Task: estimate the mBEEF result for MgFe3C (Pm-3m) (remark: doubtful).
Answer: volume 11.5 Å³ per atom

Task: estimate the BEEF-vdW result for Co2MoTi3Si2Ge (Pm).
Answer: volume 14.0 Å³ per atom

Q: What does PBEsol give for Pt9Pd3Sc2Mg2 (I4/mmm)?
A: The volume is 15.2 Å³ per atom.

Task: estimate the PET-OMat-S (machine-learned potential) result for Al2EuGe2 (P-3m1).
Answer: volume 22.4 Å³ per atom
In experiments on it, the volume is 22.51 Å³/atom (293 K, diffraction).